1. Pb2FeBrF6 in P321: the learned potential PET-OMATPES, at its own relaxed structure and not DFT's volume, as a learned potential alone relaxes it 19.74 Å³ per atom, formation energy, as a learned potential alone relaxes it -2.173 eV per atom, energy above rivals, as a learned potential alone relaxes it 188 meV per atom
2. cubic intermetallic Y₄Ir₇Ga₆ in Im3̄m, No. 229, non-spin-polarized: r2SCAN energy of formation -0.84 eV per atom
3. hexagonal Lu₆FeSb₂ (lutetium iron antimonide) in P6̄2m, No. 189: r2SCAN volume 25.1 Å³ per atom [experiment: volume = 24.87 Å³/atom (diffraction)]
4. triclinic Li₂Ho₃F₁₁ (lithium holmium fluoride) in P1, No. 1: r2SCAN energy of formation -4.11 eV per atom
5. monoclinic K₂Al₂O₃F₂ in C2/m, No. 12: r2SCAN energy of formation -3.12 eV per atom
6. monoclinic SrAg₆O₈ (strontium silver oxide) in C2/m, No. 12: r2SCAN density 6.38 g/cm³, energy above competing phases 90 meV/atom, cohesive energy 3.29 eV/atom, states at Fermi level 0.38 per eV per atom
7. La2GeICl in R3m: r²SCAN+D4 net moment 0.00 μB per atom
8. cubic barium hexafluorogermanate in Fm3̄m, No. 225: PBE density 3.10 g/cm³, energy above competing phases 21 meV/atom, cohesive energy 4.63 eV/atom [experiment: BaGeF6 (R-3m): density = 4.56 g/cm³]
9. tetragonal Ra₂FeMoO₆ (radium iron molybdenum oxide) in I4/mmm, No. 139: r2SCAN volume 13.8 Å³ per atom
10. trigonal Be₂NbN₃ (beryllium niobium nitride) in P3̄m1, No. 164: r2SCAN energy of formation -0.97 eV per atom
11. tetragonal intermetallic Ti₅VIr₂ in P4̄m2, No. 115: r2SCAN net moment 0.00 μB per atom
12. alpha-tungsten disilicide: r2SCAN net moment 0.00 μB per atom
13. orthorhombic rubidium aluminate in Pna2₁, No. 33: PBE calculated least direct gap 3.75 eV
14. triclinic CsAg₂AuTe₂ (cesium silver gold telluride) in P1̄, No. 2: HSE06 calculated least direct gap 1.54 eV
15. rhombohedral NiMn₂TiO₆ (nickel manganese titanium oxide) in R3, No. 146: r²SCAN+U energy of formation -2.23 eV per atom
16. rhombohedral RaPtF₆ (radium platinum fluoride) in R3̄m, No. 166: HSE06 calculated band gap 4.85 eV
17. VReMn in I4mm: r2SCAN calculated band gap 0.00 eV
18. rhombohedral lithium hydrogen selenide in R3̄, No. 148: PBE volume 23.3 Å³ per atom
19. monoclinic Tl₂Cu₂O₃ (thallium copper oxide) in C2/m, No. 12: r²SCAN+rVV10 (remark: the magnetic order is undecided) largest atomic moment 0.30 μB, magnetisation 0.09 T, size of the spin polarisation at Fermi level 18 %, lead of parallel spins over the best other order 4 meV per magnetic atom
20. monoclinic CoFeO₂(OH)₂ in Pm, No. 6: r²SCAN+rVV10 energy of formation -1.36 eV per atom
21. hexagonal cesium nickel chloride in P6₃/mmc, No. 194: r²SCAN+rVV10 largest atomic moment 1.59 μB, magnetisation 0.00 T, lead of parallel spins over the best other order -6 meV per magnetic atom [experiment: ordered moment = 0.9 μB (for Ni, neutron diffraction)]
22. tetragonal Pb₄MgTi₂WO₁₂ in I4/mmm, No. 139: r2SCAN density 8.81 g/cm³, energy above competing phases 26 meV/atom, cohesive energy 5.52 eV/atom
23. U3ON2 in I4/mmm, no spin: r2SCAN density 14.86 g/cm³, cohesive energy 6.46 eV/atom, states at Fermi level 3.589 per eV per atom
24. monoclinic Na₂PdO₃ (sodium palladium oxide) in C2/m, No. 12: PBE density 4.81 g/cm³, cohesive energy 3.62 eV/atom [experiment: Na2PdO3 (hexagonal, α-NaFeO2 type, R-3m): density = 4.92 g/cm³ (X-ray density, X-ray diffraction)]